Calculated properties

r²SCAN+U predicts that V2NiO6 (Pmc21) has a volume of 12.4 Å³ per atom. In experiments on V2NiO6 (P-1), the volume is 10.88 Å³/atom (diffraction).